formula; symmetry; system; expt.; method; remark; result
GeSi5; P3m1, no. 156; -; -; PBE+D2; doubtful: it includes the strain energy of another functional's geometry; ΔE_f 0.02 eV per atom
Sc2InGaO6; P-3m1, no. 164; -; -; PBEsol; -; m_e* 0.28 m₀
CsKHfF6; P3m1; -1.2% biaxial strain in the (0001) plane; -; HSE06@PBE; -; calculated lowest direct band-gap energy E_dir 9.587 eV
AuCd; P-6m2, no. 187; -; -; PBE; doubtful; mean carrier speed at the Fermi energy 11.98 10⁵ m/s
AsGaSc2N4; Pm, no. 6; -; -; MACE-MPA-0 (machine-learned potential); -; volume 13.6 Å3/atom
NaSnS2; Imma; -; -; SevenNet-l3i5 (machine-learned potential); -; volume 22.4 Å3/atom
C15 TiCo2; Fd-3m, no. 227; -; -; EAM (force field); -; lowest optical-branch frequency at the BZ center (negative for an imaginary mode) 64.55 1/cm
AgMoP2Se6; C2, no. 5; -; -; rev-vdW-DF2; -; volume 23.8 Å3/atom
HfZr2TiN4; C2/m, no. 12; [001] axis strained uniaxially by +1%; -; PET-MAD-S 1.6 (machine-learned potential); -; volume 11.5 Å3/atom
SnSiC2; P63mc; -2.4% biaxial strain in the (0001) plane; -; PBE; -; strain along the (0001) plane normal 0.679 %
IrCo2Si6; P-3m1, no. 164; -; -; SevenNet-l3i5 (machine-learned potential); -; ΔE_f -0.50 eV per atom
PtCo3SnS2; R-3m, no. 166; [0001] axis strained uniaxially by +0.8%; -; PBEsol; -; "maximum local spin moment 0.785 μ_B; strain energy per atom 0.328 meV/atom; tension-positive uniaxial stress 1.213 GPa"
Ta5Cr5N12; P321, no. 150; -; -; PBEsol; -; "crystal density 10.25 g/cm³; mean nearest-neighbour distance 2.036 Å; a 4.983 Å; c 10.04 Å; mean Cr-site bond distance (CN = 6) 2.033 Å"
ZrPtS2Se2; P3m1, no. 156; -; -; PBE+D3(BJ); -; calculated bandgap energy 0.17 eV
Al3GaO6; R32, no. 155; R32 configuration, 39% heteroatomic pairs; -; PBE; -; volume 9.1 Å3/atom
NbO2; I41/a, no. 88; -; NbO2 (distorted rutile (low-temperature tetragonal), I41/a): band gap 0.57 eV (film, 20 nm, FTIR reflectance and transmittance); HSE03; -; calculated bandgap energy 0.93 eV
Cd7S3Se2Te2; Imm2; -; -; PBE; -; calculated lowest direct band-gap energy E_dir 0.323 eV
Al2B2N3P; Amm2, no. 38; -; -; PET-OMAD-S (machine-learned potential); -; volume 9.9 Å3/atom
Cd2Zn2S3Se; P3m1; -1.5% biaxial strain in the (0001) plane; -; PET-OMAD-S (machine-learned potential); -; "strain energy per atom 3.593 meV/atom; avg. in-plane stress (+ = tension) -1.709 GPa"
SnSi3C4; P3m1, no. 156; -; -; PBEsol; -; "a 3.195 Å; c 10.54 Å; crystal density 4.471 g/cm³; mean nearest-neighbour distance 1.908 Å; shortest bond length from Si to its first coordination sphere 1.851 Å; d_max from Si to its first coordination shell 1.943 Å"
HfZrO4; P-4m2, no. 115; (001) biaxial strain, ε = +3%; -; PET-OMat-S (machine-learned potential); -; volume 12.0 Å3/atom
Te2SO9; Cmmm, no. 65; -; -; PBEsol; -; N(E) within ~0.4 eV of E_F 0.258 states/eV per atom
CsNaTe; P4/nmm, no. 129; -; -; PBE0@PBE; -; calculated lowest direct band-gap energy E_dir 3.473 eV
CuGaTe2; C2/m; on the lattice of CuInTe2; -; optB88-vdW; -; "N(E) within ~0.2 eV of E_F 0.713 states/eV per atom; mean carrier speed at the Fermi energy 5.708 10⁵ m/s"
Sr2TiFeO6; Fm-3m, no. 225; at the lattice parameters of Sr2RuFeO6; -; HSE06; -; calculated bandgap energy 0.00 eV
Li2Ag2Sn2Sb3As; Fmm2, no. 42; (100) biaxial strain, ε = -2.4%; -; PET-OMat-S (machine-learned potential); -; volume 26.5 Å3/atom
HfTa3Si4; Pm, no. 6; -; -; PET-OMat-S (machine-learned potential); -; lowest optical-branch frequency at the BZ center (negative for an imaginary mode) 111.6 1/cm
Zr3PtSi4; Pm; -; -; PBEsol; -; N(E) within ~0.2 eV of E_F 0.498 states/eV per atom
chalcopyrite MgSiP2; -; (001) biaxial strain, ε = +1.5%; unstrained MgSiP2 (I-42d): electronic permittivity 7.622 (single crystal, along c, ellipsometry); PBE; doubtful; "average electronic part of the relative permittivity 8.667; static refractive index n(0) averaged over directions 2.944"
BiSbSTe2; Pm, no. 6; -; -; GLLB-SC; -; calculated bandgap energy 0.62 eV
MgZnO2; Pm, no. 6; (001) biaxial strain, ε = -0.5%; -; PBE; -; "d_max from O to its first coordination shell 2.177 Å; strain along the (001) plane normal 0.285 %"
cubic BAs; F-43m; +1% biaxial strain in the (001) plane, other dimensions held; unstrained BAs (zinc blende, F-43m): smallest direct gap 4.12 eV (300 K, spectroscopic ellipsometry); SCAN; -; calculated lowest direct band-gap energy E_dir 3.448 eV